Computed values

[DFT-HSE06] erniggliite (Tl2SnAs2S6): theoretical band-gap energy = 1.65 eV; vs measured: band gap 1.68 eV (powder, diffuse reflectance)
[DFT-r2SCAN] CrRuO4 (space group I4_1md): theoretical band-gap energy = 0.00 eV
[DFT-HSE06] SbSF (space group Cmc21): theoretical band-gap energy = 2.09 eV
[r2SCAN+D4] ZnPS3 (space group C2/m): theoretical band-gap energy = 2.53 eV; vs measured: band gap 3.3 eV (optical absorption)
[r2SCANh] Li3Al3Se4S2 (space group Pna2_1): theoretical band-gap energy = 4.66 eV
[DD-r2SCANH with spin-orbit coupling] Rb2As3 (space group Fmmm): theoretical band-gap energy = 1.41 eV
[DFT-HSE06] SbI3Br2Cl6 (space group P-1): theoretical band-gap energy = 2.16 eV
[r2SCAN+rVV10] Cs2PtBr5 (space group P4/mmm), non-spin-polarized: theoretical band-gap energy = 0.00 eV
[DFT-HSE06] CsLaF4 (space group P4mm): theoretical band-gap energy = 8.18 eV
[DFT-HSE06] Li5AuO4 (space group C2/m): theoretical band-gap energy = 3.87 eV
[DFT-r2SCAN] TlSr4BiCu2O10 (space group I4/mmm): theoretical band-gap energy = 0.00 eV
[DFT-r2SCAN] LuSnSbO6 (space group P312): theoretical band-gap energy = 3.60 eV